Computed values

Formula  Symmetry  Case  Theory  Remark  Result  experimental value
α-gallia  R$\bar{3}$c  +2.4% equibiaxial strain in (10$\bar{1}$0), other strain components zero  HSE06+BSE  -  refractive index at 589 nm including excitonic effects 2.057  Ga2O3 (R-3c): refractive index 2.01 (film, 269 nm, at 633 nm, spectroscopic ellipsometry)
trigonal LaRh$_{2}$O$_{6}$  P$\bar{3}$1m  +2.4% equibiaxial strain in (10$\bar{1}$0)  PBEsol  -  calculated energy band gap 0.00 eV  -
MnCr4Al  F-43m  -  r2SCAN  -  net magnetization 0.24 μB/atom  -
rhombohedral Mn$_{2}$Fe$_{2}$Ni$_{3}$  R3m  P = 15 GPa  PBEsol+DMFT  -  maximum long-time d-shell magnetic moment in the paramagnetic phase 1.072 Bohr magnetons; max. instantaneous d moment 2.265 Bohr magnetons; QP mass enhancement 1.932  -
LaBiIn2O6  Pmn21  +0.5% biaxial strain in the (010) plane  PBEsol  -  median energy of optical transitions 6.301 eV; total energy per atom referenced to zero strain 0.335 meV/atom; average in-plane stress (tensile positive) 0.977 GPa  -
monoclinic CuGaTeS  Cc  +2% equibiaxial strain in (001), other strain components zero  r2SCAN  doubtful: two programs disagree under PBEsol  total energy per atom referenced to zero strain 7.594 meV/atom  -
Sr2NbIrO6  Fm-3m  -  SevenNet-l3i5 (machine-learned potential)  -  average volume per atom 13.1 Å³ per atom  -
V5MnFe4  P4/mmm  -1.5% biaxial strain in the (001) plane  MGGAC  doubtful  mean density of states in a window of roughly ±0.2 eV centred on E$_{F}$ 0.761 states/eV per atom; near-E$_{F}$ spin polarization 44.63 %; largest atomic spin magnetic moment 1.935 Bohr magnetons  -
triclinic C$_{6}$H$_{10}$Cl$_{4}$N$_{4}$Sn  P$\bar{1}$  -  r2SCAN+rVV10  -  calculated energy band gap 1.76 eV  -
Gd2Cu2AlGa5  Amm2  -  HSE06  -  mean density of states in a window of roughly ±0.2 eV centred on E$_{F}$ 0.208 states/eV per atom; largest atomic spin magnetic moment 7.104 Bohr magnetons  -
BaAl2ZrO6  R32  at 12 GPa  HSE06@PBE  -  calculated energy band gap 5.01 eV  -
stannite Cu2ZnGeSe4  I-42m  +1% biaxial strain in the (100) plane  SevenNet-0+D3(BJ) (machine-learned potential)  -  total energy per atom referenced to zero strain 0.621 meV/atom; average in-plane stress (tensile positive) 0.461 GPa  -
rhombohedral V$_{3}$PO$_{7}$  R3m  parallel magnetic moments  r2SCAN  -  net magnetization 0.55 μB/atom  -
V2FeCo3  C2  +1.5% biaxial strain in the (001) plane  PBEsol  -  mean density of states in a window of roughly ±0.2 eV centred on E$_{F}$ 1.216 states/eV per atom; near-E$_{F}$ spin polarization -26.33 %; largest atomic spin magnetic moment 1.889 Bohr magnetons; average in-plane stress (tensile positive) 6.189 GPa  -
monoclinic C$_{4}$Cl$_{6}$Ge$_{2}$O$_{4}$Ru  P2$_{1}$/c  P = 4 GPa  optB88-vdW  -  calculated energy band gap 2.89 eV  -
orthorhombic NbW$_{5}$Mo  Fmm2  -1% equibiaxial strain in (010)  HSE03  -  calculated energy band gap 0.00 eV  -